DFT results

## α-zirconium in P6₃/mmc
WC results
average DOS within approximately ±0.2 eV of the Fermi level: 1.033 states/eV per atom
mean Fermi velocity ⟨vF⟩: 3.238 10⁵ m/s

## AuGa2 in Fm-3m
DFT-PBE results
average DOS within approximately ±0.2 eV of the Fermi level: 0.327 states/eV per atom
mean Fermi velocity ⟨vF⟩: 11.16 10⁵ m/s
shear modulus (VRH average): 16.78 GPa
modulus of elasticity (Hill average): 46.67 GPa
second-order elastic constant C11: 85.27 GPa
second-order elastic constant C12: 64.07 GPa

## TaGeSi in I4mm
DFT-PBEsol results
average DOS within approximately ±0.2 eV of the Fermi level: 0.274 states/eV per atom
mean Fermi velocity ⟨vF⟩: 7.747 10⁵ m/s
Drude ħω_p (rms average over x, y and z): 5.673 eV
bare in-plane plasma frequency ωp,ab: 6.039 eV
free-carrier plasma energy in the c direction: 4.859 eV
direction-averaged resistivity scaling figure of merit (ρ0λ): 13.08 10⁻¹⁶ Ω m²

## cubic lithium antimonide
PBEsol+D3(BJ) results
average electron effective mass: 0.38 m0

## TaTiC in P3m1
DFT-PBEsol results
(ρλ)_ab: 7.972 10⁻¹⁶ Ω m²
ρλ along the c-axis: 8.022 10⁻¹⁶ Ω m²

## HfTiN₂ in R3m
DFT-PBEsol results
Debye temperature from elastic constants: 463.4 K

## B4P3N in P-43m
DFT-PBE results
Vickers hardness (empirical model): 27.50 GPa
longitudinal wave velocity of the polycrystalline aggregate: 11.86 km s⁻¹
polycrystalline shear wave velocity: 7.724 km s⁻¹
Debye temperature from elastic constants: 1162 K

## silicon carbide (SiC) in P3m1, external pressure of 7.5 GPa
PET-MAD-S 1.6 (machine-learned potential) results
mean atomic volume: 10.0 Å³ per atom
expt.: SiC (R3m) at ambient pressure: volume 10.34 Å³/atom (diffraction)

## antifluorite potassium telluride, -2% (001) biaxial strain
DFT-PBE results
remark: doubtful
hole effective mass (harmonic mean over directions): 6.189 m0

## CaRu₂P₂ in I4/mmm, constrained to the CaRu₂As₂ lattice
DFT-PBEsol results
nearest-neighbor distance averaged over all atoms: 2.542 Å
average distance from the P site to its 5 nearest neighbors: 2.466 Å

## B1 barium selenide, external pressure of 1.5 GPa
WC results
average electron effective mass: 0.38 m0

## zinc-blende gallium arsenide in F-43m, applied [110]–[001] shear of +1.5%
GW (G0W0@PBE) results
calculated lowest direct band-gap energy E_dir: 0.790 eV
expt.: unstrained GaAs (zincblende, F-43m): band gap 1.42 eV (300 K, spectroscopic ellipsometry)

## WTiC2 in Pmm2
PW91 results
average DOS within approximately ±0.2 eV of the Fermi level: 0.823 states/eV per atom
mean Fermi velocity ⟨vF⟩: 2.662 10⁵ m/s

## cubic perovskite cesium cadmium fluoride in Pm-3m
HSE06@PBE results
calculated bandgap energy: 5.28 eV

## CuAu-ordered GaAlAs₂ in P-4m2, under uniaxial strain of -1.2% in the [001] direction
DFT-PBEsol results
mean ε_trans: 0.394 %

## gray tin (tin), +1.5% (110) biaxial strain
DFT-r2SCAN results
calculated density: 5.452 g/cm^3
nearest-neighbor distance averaged over all atoms: 2.856 Å
minimum first-shell coordination distance d_min of Sn: 2.856 Å
first-shell Sn bond distance (max.): 2.872 Å
(110) out-of-plane strain: -0.921 %
expt.: unstrained Sn (gray tin, Fd-3m): density 5.75 g/cm³

## GaBP₂ in P3m1, -2% (0001) biaxial strain
DFT-PBEsol results
cell parameter a: 3.417 Å
c-axis lattice parameter: 5.943 Å
calculated density: 3.937 g/cm^3
nearest-neighbor distance averaged over all atoms: 2.058 Å
minimum first-shell coordination distance d_min of Ga: 2.230 Å
first-shell Ga bond distance (max.): 2.327 Å

## AgCuAl₂ in Fm-3m
PET-OMat-S (machine-learned potential) results
formation enthalpy: -0.02 eV/atom

## Au4BiPb in F-43m
revPBE results
average DOS within approximately ±0.4 eV of the Fermi level: 0.315 states/eV per atom

## MgZnSe2 in R-3m
DFT-PBE results
shear modulus (VRH average): 42.79 GPa
modulus of elasticity (Hill average): 105.8 GPa
second-order elastic constant C12: 37.92 GPa
second-order elastic constant C13: 39.68 GPa
second-order elastic constant C33: 118.3 GPa

## zinc-blende InP in F-43m, -1.5% biaxial strain in the (111) plane
DFT-PBEsol results
mean atomic volume: 24.8 Å³ per atom
expt.: unstrained InP (F-43m): volume 25.27 Å³/atom (diffraction)

## ruthenium diselenide (RuSe₂) in Pnnm
DFT-PBEsol results
Debye temperature from elastic constants: 420.0 K

## rutile hafnium oxide in P4₂/mnm
DFT-PBE results
mean atomic volume: 12.7 Å³ per atom
expt.: HfO2 (P21/c): volume 11.53 Å³/atom (diffraction)

## BaCu₂Se₂ in I4/mmm, -0.5% (001) biaxial strain
r²SCAN+SOC results
hole effective mass (harmonic mean over directions): 0.347 m0